With DFT-r2SCAN, we obtain for Ru2Ge3 [P-4c2] (+3% biaxial strain in the (001) plane) a volume of 15.8 Å3/atom. Measurements on unstrained Ru2Ge3 (P-4c2) find a volume of 14.76 Å³/atom (diffraction). With PBEsol+DMFT, we obtain for the strontium palladium tin phosphide SrPd2SnP [No. 107] a max. long-lived d moment (PM state) of 0.013 μ_B, a largest unscreened (instantaneous) d-shell local moment of 0.679 μ_B and a quasiparticle mass enhancement 1/Z of 1.012. With DFT-PBEsol, we obtain for the sodium barium silver bromide NaBa2AgBr6 [No. 146] a volume of 33.5 Å3/atom. Calculations on Al2Tl2SSe3 [P3m1] (-3% biaxial strain in the (0001) plane, other dimensions held) with PET-OMat-S (machine-learned potential) yield a total energy per atom referenced to zero strain of 16.84 meV per atom and a mean in-plane normal stress in the tension-positive convention of -4.110 GPa. Calculations on the hafnium zirconium nitride Hf2ZrN2 [No. 166] with DFT-HSE06 yield a volume of 14.0 Å3/atom. Calculations on LuScAsTe [R3m] with DFT-HSE06 yield a D(E) averaged from about 0.2 eV below to about 0.2 eV above EF of 0.413 states/eV per atom and an average Fermi velocity of 4.643 10⁵ m/s. With DFT-HSE06, we obtain for IrRhCuGa [F-43m] an incompressibility of 230 GPa. With DFT-PBEsol, we obtain for Sc4Ag4AlIn3 [Imm2] (remark: doubtful: it relaxed to a cell whose proportions differ from the given one's by over 8%) a polycrystalline P-wave velocity of 4.578 km s⁻¹, an isotropic aggregate VS of 2.514 km s⁻¹ and a Debye temperature derived from elastic moduli of 308.8 K.